SrAg2Si2 (I4/mmm)
functional: PET-MAD-S 1.6 (machine-learned potential)
remark: without LO-TO splitting
ω_max(Γ): 408 cm^-1

HfSSe (P3m1)
functional: LDA
Voigt–Reuss–Hill shear modulus: 32.83 GPa
polycrystalline Young's modulus (Hill): 79.59 GPa
elastic stiffness coefficient c11: 142.3 GPa
elastic stiffness coefficient c12: 29.29 GPa
elastic stiffness coefficient c13: 13.36 GPa

GeSi2N4 (P21/m), -3% (001) biaxial strain, out-of-plane dimension fixed
functional: GFN1-xTB (tight binding)
strain-induced change in total energy: 27.96 meV per atom
average in-plane normal stress (+ tensile, − compressive): -13.45 GPa

alpha-Bi2SeO5 (Aem2), +1% uniaxial strain along [001]
functional: PBE+D3(BJ)
theoretical min. direct gap: 2.885 eV

RuNiCuAl (P4mm), -1% [001] uniaxial strain
functional: PBE
mean density of states in a window of roughly ±0.2 eV centred on EF: 0.980 states/eV per atom
average Fermi velocity: 2.607 10⁵ m/s

MgZn7S6Se2 (P3m1), +3% (0001) biaxial strain, out-of-plane dimension fixed
functional: HSE06
theoretical band gap: 2.62 eV

4H-silicon carbide, +1% (10-10) biaxial strain, out-of-plane dimension fixed
functional: PBE
theoretical min. direct gap: 3.300 eV
lab value: unstrained SiC (3C, F-43m): smallest direct gap 6.0 eV (298 K)

NaLiSn4As4 (P2/m), -1.6% biaxial strain in the (001) plane
functional: r2SCAN
mean atomic volume: 24.4 A^3/atom

MgZnO2 (Pmmn)
functional: PBE
electron band mass: 0.25 m_e

SrY2CoO5 (Immm), in the ferromagnetic phase
functional: PBEsol
lattice constant a: 3.624 Å
length of lattice vector b: 5.627 Å
unit-cell parameter c: 11.29 Å
calculated density: 5.831 g/cm3
mean nearest-neighbour distance: 2.168 Å

HfTi2SiO8 (Pm), +3% uniaxial strain along [010]
functional: LDA
mean atomic volume: 10.1 A^3/atom

BaLaSi4 (P2/m)
functional: PET-OMAD-S (machine-learned potential)
mean atomic volume: 22.4 A^3/atom

Mg3SeTe2 (P3m1), -0.5% biaxial strain in the (0001) plane
functional: PBEsol
εzz (z normal to the (0001) plane): 0.421 %

Sr2ZrLaO6 (Fm-3m)
functional: r2SCAN
calculated density: 5.058 g/cm3
mean nearest-neighbour distance: 2.288 Å
lattice constant a: 8.700 Å
Zr-site bond length averaged over the 6 nearest neighbours: 2.063 Å

germanium dioxide (P3121), under 6 GPa pressure
functional: LDA
remark: doubtful
mean nearest-neighbour distance: 1.729 Å
minimum distance from Ge to any other atom: 1.729 Å

clinopyroxene cobalt metagermanate, in the ferromagnetic phase
functional: r2SCAN
lattice constant a: 9.681 Å
length of lattice vector b: 9.023 Å
unit-cell parameter c: 5.146 Å
calculated density: 5.417 g/cm3
conventional unit-cell parameter β: 101.6 deg
lab value: CoGeO3 (monoclinic pyroxene, C2/c): a = 9.662, b = 8.993, c = 5.17 Å (300 K, powder XRD, on the paper's own axes)

TiMoSi4 (Amm2), +1.6% [100] uniaxial strain
functional: PBEsol
mean density of states in a window of roughly ±0.2 eV centred on EF: 0.653 states/eV per atom
strain-induced change in total energy: 0.816 meV per atom
uniaxial stress (+ tensile, − compressive): 0.689 GPa

Ni2MnFe (P4/mmm)
functional: revPBE
net spin moment: 1.87 μ_B/atom

face-centered cubic erbium, +1.6% [001] uniaxial strain
functional: PBEsol
mean density of states in a window of roughly ±0.2 eV centred on EF: 8.788 states/eV per atom
spin polarisation near the Fermi level: -87.04 %
largest atomic spin magnetic moment: 2.338 μB
strain-induced change in total energy: 0.437 meV per atom
uniaxial stress (+ tensile, − compressive): 0.248 GPa
lab value: unstrained Er (phase not stated): ordered moment 9 μB (for Er, 4.2 K, neutron diffraction)

germanium selenide, sheet, ε_biax = +0.8% in plane
functional: PW91
strain-induced change in total energy: 0.648 meV per atom
mean in-plane 2D stress (positive = tensile): 0.410 N/m

YAlO3 (R32), +2.4% uniaxial strain along [1-100]
functional: r2SCAN
mean atomic volume: 11.5 A^3/atom
lab value: unstrained YAlO3 (P63/mmc): volume 12.34 Å³/atom (diffraction)

TiPtSi (F-43m), -2.4% biaxial strain in the (001) plane, other dimensions held
functional: r2SCAN
strain-induced change in total energy: 26.06 meV per atom
average in-plane normal stress (+ tensile, − compressive): -10.69 GPa

TiW (Cmmm), +2% biaxial strain in the (001) plane
functional: PBE
remark: without LO-TO splitting
ω_max(Γ): 220 cm^-1

ZrV2N3 (P-3m1)
functional: PBEsol
mean density of states in a window of roughly ±0.2 eV centred on EF: 0.681 states/eV per atom

CdZnSn2O6 (R3), +2.25% [0001] uniaxial strain, lateral dimensions fixed
functional: PBEsol
mean nearest-neighbour distance: 2.070 Å
shortest bond length from Zn to its first coordination sphere: 2.060 Å
distance from zinc to the furthest atom in its first coordination sphere: 2.335 Å

Cd2SbI (R-3m)
functional: MACE-MPA-0 (machine-learned potential)
elastic stiffness coefficient c11: 39.30 GPa
elastic stiffness coefficient c12: 30.43 GPa
elastic stiffness coefficient c13: 20.11 GPa
elastic stiffness coefficient c33: 49.22 GPa
elastic stiffness coefficient c44: 3.28 GPa

MoSSe, sheet
functional: rSCAN
remark: doubtful
ionization energy: 6.29 eV

1T-SnSe2 (P-3m1), -2.25% uniaxial strain along [1-100]
functional: HSE06@PBE
theoretical min. direct gap: 1.688 eV
lab value: unstrained SnSe2 (CdI2 type, P-3m1): smallest direct gap 1.97 eV (single crystal, 77 K, allowed direct transitions, optical absorption edge)

lithium hydroxide (P4/nmm), -1.6% [110] uniaxial strain
functional: PBE+D3(BJ)
mean atomic volume: 8.3 A^3/atom
lab value: unstrained LiOH (P4/nmm): volume 9.08 Å³/atom (diffraction)

Sc3TaO7 (C2221), ε_biax = +1.6% in the (010) plane
functional: mBJ
harmonic mean of the directional hole effective masses: 1.991 m_e

HfZr2Ti3N6 (Cm)
functional: PBEsol
theoretical band gap: 0.00 eV

SrTi2SnO6 (R32)
functional: r2SCAN
harmonic mean of the directional hole effective masses: 0.954 m_e